CsCrP2Se7 (C2, no. 5) by SCAN → calculated energy gap 1.42 eV
15R-zinc monosulfide by MACE-MPA-0 (machine-learned potential) → relative total energy (P3m1 phase taken as zero) 0.70 meV per atom
GeSiCSn (R3m, no. 160) by PBE → V/N 19.2 Å³/atom
SrCa3O4 (R-3m, no. 166) by PBE → E_form -3.09 eV atom⁻¹
cubic potassium metatantalate by PBE → V/N 12.8 Å³/atom; vs measured: volume = 12.69 Å³/atom (298 K, diffraction)
CoNi2Cu (P2/m, no. 10), -1.6% axial strain in the [010] direction by PBE → magnetic moment 0.68 Bohr magnetons per atom
rocksalt germanium(II) selenide (Fm-3m, no. 225) by PBEsol → V/N 21.5 Å³/atom; vs measured: GeSe (Pnma): volume = 22.57 Å³/atom (diffraction)
PdNi (C2/m, no. 12) by MEAM (force field) → lowest zone-centre optic mode frequency (negative when imaginary) 82.13 cm^-1
AgLuS2 (R-3m, no. 166) by PBEsol → E_form -1.27 eV atom⁻¹
AgIn (C2/m, no. 12), under biaxial strain of +1.5% in the (001) plane by PBEsol → V/N 20.6 Å³/atom
Ga5AlN6 (P3m1, no. 156), under biaxial strain of -3.6% in the (10-10) plane by PBE (remark: without LO-TO splitting) → ω_max(Γ) 805 cm^-1
Ru3CoAl6 (P3m1, no. 156), +1% axial strain in the [1-100] direction by PW91 → calculated energy gap 0.00 eV
B2AlP2As (P3m1, no. 156), +2.4% [0001] uniaxial strain, lateral dimensions fixed by PET-MAD-S 1.6 (machine-learned potential) → strain-induced change in total energy 7.702 meV per atom, uniaxial stress σ (positive in tension) 6.683 GPa
TaNbC2 (P-6, no. 174) by PBEsol → electronic DOS in a window of about ±0.4 eV centered on the Fermi energy 0.523 states/eV per atom
Bi2CoNiO6 (P4mm) by PBEsol → electronic DOS in a window of about ±0.2 eV centered on the Fermi energy 0.489 states/eV per atom, spin polarisation near the Fermi level -46.53 %, maximum atom-resolved spin moment 0.724 μ_B
cadmium metatitanate (R3c, no. 161) by r²SCAN → isotropic shear modulus μ (Hill approximation) 67.40 GPa, Young's modulus (Voigt–Reuss–Hill average) 175.9 GPa, c11 309.1 GPa, c12 147.6 GPa, c13 84.33 GPa; vs measured: CdTiO3 (perovskite, Pnma): shear modulus = 98 GPa (isotropic aggregate value)